Computed values

According to PBE+D3, neutral antisite As on the In sublattice in indium gallium arsenide (InGaAs2) (#156) (calculated in a cell of 36 atoms) (remark: doubtful) has a total spin magnetic moment of the cell of 0.002 μB.
At the DFT-PBEsol level, substitutional Sb on the S site (site 3 of 4) in mercury zinc sulfide (HgZn3S4) (#6) (biaxial ε_∥ = +2% in (010) ∥ {11-20}_hex of the parent lattice, 1 of every 16) shows a cell parameter a of 6.490 Å, a lattice parameter b of 3.814 Å, a c of 6.861 Å, an average bond length at the dopant site (4 nearest neighbors) of 2.572 Å and a relative change in mean atomic volume of 0.796 %.
According to DFT-PBEsol, B1 zirconium nitride (110) (13.0 Å slab) has a N(E) within ~0.2 eV of E_F of 0.446 states/eV per atom.
At the HSE06@PBE level, an atomically thin sheet of Sn2GeSSe5 (#8) (number of layers: 2) shows a calculated band gap E_g of 1.1 eV.
At the DFT (r2SCAN) level, V3S4 (trivanadium tetrasulfide) (#176) shows a cell parameter a of 9.075 Å and a c of 3.244 Å. As measured, V3S4 (P63/m) has a = 9.118, c = 3.304 Å (295 K, diffraction).
According to DFT-PBEsol, the (110) facet of magnesium zinc oxide (MgZnO2) (#123) (6.4 Å slab) has an EA of 3.4 eV.
At the DFT-PBEsol level, substitutional Te on the I site in vacancy-ordered double perovskite rubidium hexaiodoplatinate (1 out of 24) shows a relative change in mean atomic volume of -2.955 %.
According to DFT-PBEsol, the (110) surface of TiNbSi4 (F222) (8.3 Å film) has a N(E) within ~0.2 eV of E_F of 0.544 states/eV per atom.